Calculated properties

compound, space group, system, functional, result, experiment
tin hafnium oxide SnHfO3, "R-3, No. 148", -4.5% biaxial strain in the (0001) plane, DFT-LDA, "hole effective mass (harmonic mean over directions) 0.442 m_0; strain-induced change in total energy 47.65 meV per atom; average in-plane normal stress (+ tensile, − compressive) -10.75 GPa", -
MoS2Se2W, -, "sheet, +0.8% biaxial strain in its plane", GFN1-xTB (tight binding), calculated band gap 1.56 eV, -
delafossite CuScO2, R-3m, -, DFT (PBEsol), V/N 12.5 Å³ per atom, volume = 12.75 Å³/atom (diffraction)
strontium tin oxide SrSnO3, "R-3, No. 148", -2% uniaxial strain along [0001], DFT (PBEsol), unit-cell edge length a 5.638 Å; unit cell dimension c 15.77 Å; density 5.837 g/cc; average nearest-neighbor distance 2.140 Å; minimum distance from Sn to its nearest neighbors 2.073 Å; longest Sn bond length in the first coordination shell 2.130 Å, "unstrained SrSnO3 (perovskite, Pnma): density = 6.434 g/cm³ (from unit-cell volume)"
lutetium tantalum niobium oxide Lu2TaNbO8, "C2, No. 5", -, DFT (PBE), density 8.691 g/cc; average nearest-neighbor distance 1.960 Å; unit-cell edge length a 6.976 Å; b lattice parameter 10.88 Å; unit cell dimension c 5.057 Å; β (conventional cell) 131.5 deg, -
Si2N2O, Imm2, -, PBE+U, calculated band gap 4.67 eV, -
TaV2 intermetallic, "Fd-3m, No. 227", on the lattice of ZrV2, DFT (PBE), average nearest-neighbor distance 2.751 Å; average nearest-neighbor distance at the 16-coordinate Ta site 3.084 Å, -
sodium silver sulfide Na3AgS2, "Ibam, No. 72", +0.5% biaxial strain in the (001) plane, HSE06@PBE, calculated band gap 3.28 eV, -
indium niobium oxide InNbO4, "Cmmm, No. 65", -1% biaxial strain in the (001) plane, HSE06@PBE, calculated band gap 4.13 eV, -
hexagonal close-packed Mg, -, -, DFT (PBEsol), density 1.793 g/cc; average nearest-neighbor distance 3.167 Å; unit-cell edge length a 3.172 Å; unit cell dimension c 5.168 Å; average nearest-neighbor distance at the 6-coordinate Mg site 3.167 Å, "density = 1.74 g/cm³ (cast), a = 3.21 Å (hex)"
cesium calcium iodide CsCaI3, "Pnma, No. 62", on the lattice of RbCaI3, DFT (PBEsol), hole effective mass (harmonic mean over directions) 0.766 m_0, -
rock-salt AlN, -, -, DFT-LDA, calculated smallest direct gap 6.242 eV, "AlN (F-43m): smallest direct gap = 5.93 eV (film, spectroscopic ellipsometry)"
In4GaAsSb4, Cm, -, MACE-MPA-0 (machine-learned potential), V/N 33.4 Å³ per atom, -
molybdenum carbide MoC2, "P6_222, No. 180", -, PET-MAD-S 1.6 (machine-learned potential), lowest q = 0 optical phonon frequency ν_opt (minus sign if imaginary) -648.5 cm⁻¹, -
strontium thallium chromium fluoride SrTlCr2F11, "I4/m, No. 87", -, PBE+U, net magnetization 0.40 μB/atom, -
AsCaMn2P, "P3m1, No. 156", -, DFT (PBE), highest spin magnetic moment among all atomic sites 3.462 Bohr magnetons; GH 36.18 GPa; Young's modulus E in the Hill approximation 90.48 GPa; elastic modulus C11 101.2 GPa; elastic modulus C12 44.50 GPa; elastic modulus C13 33.41 GPa, -
gallium aluminum selenide GaAl3Se6, "Cm, No. 8", -, DFT (PBEsol), formation energy per atom -0.72 eV atom⁻¹, -
niobium vanadium nitride Nb4VN5, "P-6m2, No. 187", -, revTPSS, calculated band gap 0.00 eV, -
barium strontium hafnium oxide BaSrHf2O6, "Fm-3m, No. 225", on the lattice of BaSrTi2O6, r2SCAN meta-GGA, calculated smallest direct gap 4.477 eV, -
wurtzite AlP, "P6_3mc, No. 186", -, PET-OMat-S (machine-learned potential), lowest q = 0 optical phonon frequency ν_opt (minus sign if imaginary) 102.9 cm⁻¹, -
MgLa2TiO6, P21/c, +2% uniaxial strain along [100], HSE06 hybrid DFT, calculated smallest direct gap 4.735 eV, -
PtCu2 intermetallic, "P-3m1, No. 164", +1.5% biaxial strain in the (0001) plane, DFT (PBE), strain component in the direction normal to (0001) -1.232 %, -
cadmium beryllium sulfide Cd3Be2S5, "R3m, No. 160", -, PBE+SOC, calculated band gap 1.75 eV, -
cubic perovskite KNbO3, -, -, DFT (PBE), unit-cell edge length a 4.025 Å; density 4.584 g/cc; average nearest-neighbor distance 2.179 Å; minimum distance from Nb to its nearest neighbors 2.013 Å; longest Nb bond length in the first coordination shell 2.013 Å, "a = 4.01 Å (perovskite), density = 4.634 g/cm³ (cubic perovskite, calculated from crystal structure)"